{"compound": "AlMg2Si", "space_group": "Amm2, No. 38", "method": "DFT-r2SCAN", "theoretical band gap [eV]": 0.0}
{"compound": "CaZn2PBr3", "space_group": "Pm", "method": "r²SCAN+rVV10", "formation energy [eV/atom]": -1.2}
{"compound": "orthorhombic zinc germanium nitride", "space_group": "Pna2_1, No. 33", "system": "+2% [100] uniaxial strain", "method": "DFT-r2SCAN", "energy relative to the unstrained structure [meV per atom]": 3.872, "uniaxial stress σ (positive in tension) [GPa]": 5.494}
{"compound": "2H-germanium", "system": "biaxially strained by +2.4% in the (0001) plane", "method": "MS-PBEl", "volume per atom [Å3/atom]": 24, "observed": "unstrained Ge (Fd-3m): volume 22.64 Å³/atom (298 K, diffraction)"}